Calculated properties

crystal	space group	system	experiment	theory	remark	result
MnP-type NiGe	-	-	a = 5.381, b = 3.428, c = 5.811 Å (diffraction, on the paper's own axes)	DFT (PBE)	-	lattice constant a 5.400 Å; lattice constant b 3.476 Å; lattice constant c 5.847 Å; density 7.949 g/cm³; mean distance to the nearest neighbour 2.355 Å; mean distance from Ni to its 10 nearest neighbours 2.587 Å
SnKP	P6₃mc	-	-	PET-OMAD-S (machine-learned potential)	-	volume 28.7 Å³ per atom
ordered Mo₀.₅W₀.₅B₂	P3̄m1	4 + 4 superlattice	-	PW91	-	computed band gap 0.00 eV
vacancy-ordered double perovskite SnCs₂Br₆	-	-	-	DFT (PBEsol)	-	mean electron effective mass 0.34 electron masses
Ba2AgAuBi2	P-6m2	1 + 1 superlattice	-	hybrid DFT (HSE06)	-	computed band gap 0.00 eV
AsSbSe₂Te	-	2D form, two layers, parallel, Se over As	-	PBE+D3	doubtful	ionization potential 5.11 eV
BiAuBa	P6₃/mmc	-	-	DFT (r2SCAN)	-	elastic constant C44 20.87 GPa; Poisson's ratio (Hill average) 0.267; longitudinal speed of sound in a polycrystal 2.894 km/s; transverse speed of sound in a polycrystal 1.631 km/s; elastic Debye temperature 168.3 K
WSeTe	-	2D form, two layers, parallel, Se over W	-	PBE+D3(BJ)	doubtful	electron affinity 3.15 eV
wurtzite AlN	P63mc	-	band gap 6.2 eV (wurtzite, 298 K)	HSE06@PBE	-	computed band gap 5.36 eV
GaInNAs	P3m1	-	-	DFT (PBE)	-	volume 19.7 Å³ per atom
RhCu₃N	Pm3̄m	-	-	DFT (PBE)	-	volume 11.6 Å³ per atom
ordered Zn₀.₅Cd₀.₅Te	P3m1	1 + 1 superlattice	-	DFT (PBEsol)	-	hole mass (harmonic mean over directions) 0.152 m_e
Ga₄In₂AsPSb₄	P3m1	2 + 2 superlattice	-	DFT (PBEsol)	-	formation energy -0.13 eV per atom
ZrSSe	-	2D form, two layers, parallel, S over Zr	-	PBE+D3(BJ)	doubtful	electron affinity 5.36 eV
WN	P6₃/mmc	-	WN (δ, WC-type, P-6m2): formation enthalpy -24.5 kJ/mol (298 K)	SCAN	doubtful: it includes the strain energy of another functional's geometry	formation energy -0.16 eV per atom
BP	-	sheet	-	r2SCAN+rVV10	-	computed smallest direct gap 1.094 eV
InAlCu₂Co₂	P3m1	1 + 1 superlattice	-	DFT (PBEsol)	-	density of states within about 0.4 eV of the Fermi level 0.920 states/eV per atom; spin polarisation near the Fermi level -54.15 %; largest spin moment on one atom 1.506 μB
InSe	-	sheet, two layers, parallel, Se over Se	-	PBE+D3(BJ)	-	binding energy of the two layers 0.188 J/m²
HgAlGaS4	I-4	1 + 1 superlattice	-	MACE-MPA-0 (machine-learned potential)	-	volume 23.6 Å³ per atom
ZnCd₃TeSSe₂	Pm	2 + 2 superlattice	-	DFT (PBEsol)	doubtful: the cells may differ in a second way, such as a distortion that only some of them made, so their differences needn't come from the stated change	mean electron effective mass 0.07 electron masses
AgIn	C2/m	-	-	DFT (PBEsol)	-	mean distance from In to its 12 nearest neighbours 3.079 Å
CdHg2Zn3Se3S3	Cm	1 + 1 superlattice	-	DFT (r2SCAN)	-	volume 24.2 Å³ per atom
Ir2Cu3Ni3	P2/m	1 + 1 superlattice	-	PET-OMat-S (machine-learned potential)	-	formation energy 0.08 eV per atom
WS₂	-	2D form, two layers, turned 180°, S over S	-	PBE+D3(BJ)	-	binding energy of the two layers 0.364 J/m²